Calculated properties

- Sb2AsPO8, sheet: DFT (PBEsol) energy of mixing from SbAsO4 and SbPO4 as such sheets 6.250 meV/atom
- InAlPAs in R3m, neutral Al vacancy, 28-atom cell: DFT (PBE) mean outward shift of the defect site's first shell of neighbours -0.109 Å, largest shift of a host atom 0.609 Å
- HfSnSe3Te in P3m1, #156, Cl-for-Se substitution (site 1 of 3), 16.7% Cl: PBE+D3(BJ) density of states within about 0.4 eV of the Fermi level 0.282 states/eV per atom
- NdYTa2O8 in P2, #3: SevenNet-l3i5 (machine-learned potential) volume 13 Å³/atom
- epsilon-InSe: rSCAN (remark: doubtful: it includes the strain energy of another functional's geometry) formation energy -0.7 eV/atom; vs experiment: InSe (phase not stated): formation enthalpy = -28.2 kcal/mol, or -0.611 eV/atom (298 K, combustion calorimetry)
- α-GeSe, two-dimensional structure, 3 layers: r2SCAN meta-GGA electron affinity 3.6 eV; vs experiment: GeSe (Pnma): electron affinity = 4.27 eV (ionisation energy less the band gap)
- ordered Al0.5In0.5P0.25As0.75 in Pmm2, #25: PET-OMAD-S (machine-learned potential) shear modulus (Hill average) 29.59 GPa, Young's modulus (Hill average) 76.80 GPa, energy of mixing from In4PAs3 and Al4PAs3 in the Pmm2 structure 11.92 meV/atom, Poisson's ratio (Hill average) 0.298, Vickers hardness (empirical estimate) 4.468 GPa, longitudinal speed of sound in a polycrystal 4.762 km/s
- 2H-SnS2 in P-3m1, #164, two-dimensional structure, 1 layer: HSE06 hybrid DFT calculated smallest direct gap 2.689 eV; vs experiment: bulk SnS2 (P-3m1): smallest direct gap = 2.88 eV (optical measurement)
- Zr2CN in Pmmm, #47, neutral native N interstitial, under +3% of biaxial strain in the (100) plane ({110} on the underlying cubic axes), 32-atom cell: r²SCAN+SOC density of states within about 0.4 eV of the Fermi level 0.251 states/eV per atom
- MnPBr (100) in Pca21, #29, 8.8 Å film: DFT-LDA (remark: not the ground state; doubtful) density of states within about 0.2 eV of the Fermi level 0.420 states/eV per atom, spin polarisation near the Fermi level -65.23 %
- LiH2N in C2, #5, neutral Li monovacancy (4-fold site), 32-atom cell: DFT-LDA calculated widest gap near the Fermi level 2.868 eV, calculated gap between filled and empty levels 0.000 eV
- CsHgSb in P63/mmc, #194, Te-for-Sb substitution, 1 in 8: DFT (PBEsol) (remark: doubtful) net spin moment of the cell 0.159 μB, largest spin moment on one atom 0.022 μB
- Ce2LaO3 in P-3m1, #164, neutral Ce monovacancy, 24-atom cell: HSE06 hybrid DFT net spin moment of the cell 7.364 μB, largest spin moment on one atom 0.947 μB
- Hg4Te3Se in P-43m: DFT (PBE) bulk modulus 35 GPa
- CrO3 in Ama2, #40: PBE+D3(BJ) calculated band gap 1.9 eV; vs experiment: optical gap = 2.0 eV (crystalline)
- HfZr2Ni3Al3 in Amm2, #38: SevenNet-l3i5 (machine-learned potential) bulk modulus 141 GPa
- Ga2AlP3 in P-1, neutral P vacancy (next to 3 Ga and 1 P), 24-atom cell, from the pure elements: PBE+D3(BJ) (remark: doubtful: it includes the strain energy of another functional's geometry) formation energy 2.5 eV
- In2Ga3AlSb6 in P1, neutral In vacancy (site 2 of 2), 24-atom cell: DFT (PBE) mean outward shift of the defect site's first shell of neighbours -0.369 Å, largest shift of a host atom 0.496 Å
- NbC in P63/mmc, (10-10) surface, 5.4 Å film: r2SCAN meta-GGA surface energy 2.5 J/m2; vs experiment: NbC (Fm-3m): mean surface energy = 2.35 J/m²
- La2LuYO6 in Pm, neutral O vacancy (next to 1 La, 2 Lu and 1 Y), 30-atom cell, from the pure elements: DFT (PBE) (remark: doubtful: it includes the strain energy of another functional's geometry) formation energy 6.3 eV
- Ti3Ta3Al2C4 in P3m1, #156: MACE-MPA-0 (machine-learned potential) shear modulus (Hill average) 135.0 GPa, Young's modulus (Hill average) 333.1 GPa, elastic constant C11 396.9 GPa, elastic constant C12 122.1 GPa, elastic constant C13 122.3 GPa, elastic constant C33 350.3 GPa
- KLi2PS4 (100) in I-42m, #121, 9.8 Å film: DFT (PBE) electron affinity 3.2 eV
- Ti3VSi2Ge2 in Pmmm, #47, In-for-Ge substitution, 1 in 8: r2SCAN meta-GGA lattice constant a 3.605 Å, lattice constant b 4.413 Å, lattice constant c 7.539 Å, mean distance from the doped site to its 12 nearest neighbours 2.821 Å, change in volume per atom 1.180 %
- γ-AlH3 (010), 11.0 Å film: HSE03 electron affinity 3.1 eV